Computed values

| formula | space group | case | functional | remark | result | experiment |
|---|---|---|---|---|---|---|
| VTaO₄ | Cmc2₁ | - | DFT (r2SCAN) | doubtful: it includes the strain energy of another functional's geometry | ΔHf -2.8 eV per atom | - |
| Nb2CN | P4/mmm | - | DFT (PBE) | - | DOS near EF (about ±0.2 eV) 0.431 states/eV per atom; mean Fermi velocity ⟨vF⟩ 8.092 10⁵ m/s; GH 177.4 GPa; Hill Young's modulus EH 445.8 GPa; C11 525.9 GPa; C12 252.6 GPa | - |
| CuAuTe | Cmcm | - | optB88-vdW | - | DOS near EF (about ±0.2 eV) 0.229 states/eV per atom | - |
| MnSSe | - | sheet | MS2 | - | largest on-site spin moment 2.797 Bohr magnetons | - |
| TiSi | Fm3̄m | - | DFT (LDA) | - | average volume per atom 16 Å^3/atom | - |
| TiNbRu₂ | P4/mmm | - | DFT (PBE) | - | C13 179.0 GPa; C33 314.2 GPa; C44 85.39 GPa; free-carrier plasma energy averaged over all directions 4.691 eV; ħω_p,ab 4.989 eV; direction-averaged resistivity scaling figure of merit (ρ0λ) 9.790 10⁻¹⁶ Ω m² | - |
| ordered W₀.₂Mo₀.₈S₂ | Cm | (100) in-plane biaxial strain of +2% | GFN1-xTB (tight binding) | doubtful | electron effective mass 0.79 mₑ | - |
| rock-salt YSb | Fm3̄m | - | PET-OMat-S (machine-learned potential) | - | average volume per atom 30 Å^3/atom | volume 29.28 Å³/atom (diffraction) |
| BaCaZr2O6 | Imm2 | -2.25% uniaxial strain along [100] | DFT (PBE) | - | computed bandgap 3.7 eV | - |
| ordered Al₀.₇₅In₀.₂₅Sb₀.₅As₀.₅ | Pmm2 | - | SCAN | - | average volume per atom 27 Å^3/atom | - |
| LaVO₃ | Pnma | (001) in-plane biaxial strain of +1% | DFT (LDA) | - | DOS near EF (about ±0.4 eV) 0.545 states/eV per atom; spin polarization around the Fermi energy 80.96 %; largest on-site spin moment 1.414 Bohr magnetons | unstrained LaVO3 (distorted perovskite, Pnma): ordered moment 1.3 μB (for V, neutron scattering) |
| matlockite-type BaFCl | P4/nmm | - | DFT (LDA) | - | average volume per atom 22 Å^3/atom | volume 23.56 Å³/atom (diffraction) |
| InAlO₃ | R3̄c | in the LaAlO₃ lattice | DFT (PBE) | - | lowest ω_opt(Γ) (< 0 if imaginary) -138.3 cm^-1 | - |
| MoRuNi₂ | Pmmm | - | DFT (PBEsol) | - | ΔHf 0.0 eV per atom | - |
| ordered WGe₀.₈Si₁.₂ | Cm | (001) in-plane biaxial strain of -1% | DFT (PBEsol) | - | DOS near EF (about ±0.4 eV) 0.177 states/eV per atom; E(ε) − E(0) 4.616 meV/atom; direction-averaged in-plane stress σip (positive for tension) -5.379 GPa | - |
| SnPb₂S₃ | Immm | (001) in-plane biaxial strain of +4.5% | LAK | - | E(ε) − E(0) 31.85 meV/atom; direction-averaged in-plane stress σip (positive for tension) 3.920 GPa | - |
| TiMoAl₆ | C2/m | - | DFT (PBEsol) | - | average volume per atom 15 Å^3/atom | - |
| ScSbSTe₂ | Pm | - | MACE-MPA-0 (machine-learned potential) | - | bulk modulus K 23 GPa | - |
| PbSnSTe | R3m | P = 2 GPa | PET-OMAD-S (machine-learned potential) | without LO-TO splitting | highest Γ-point phonon frequency 174 cm^-1 | - |
| Sc₂PbS₄ | Pnma | - | DFT (PBEsol) | - | computed bandgap 1.6 eV | - |
| ordered Ge₀.₂₅Si₀.₇₅ | P3m1 | - | DFT (r2SCAN) | - | computed minimum direct band gap 1.012 eV | - |
| PbSi₃C₄ | P3m1 | - | DFT (LDA) | without LO-TO splitting | highest Γ-point phonon frequency 915 cm^-1 | - |
| CoWP | Pnma | (001) in-plane biaxial strain of -1.2% | PET-OMat-S (machine-learned potential) | - | average volume per atom 12 Å^3/atom | - |
| Si2GeO6 | C222 | +2% uniaxial strain along [100] | DFT (r2SCAN) | doubtful | directionally averaged hole effective mass (harmonic mean) 2.748 mₑ | - |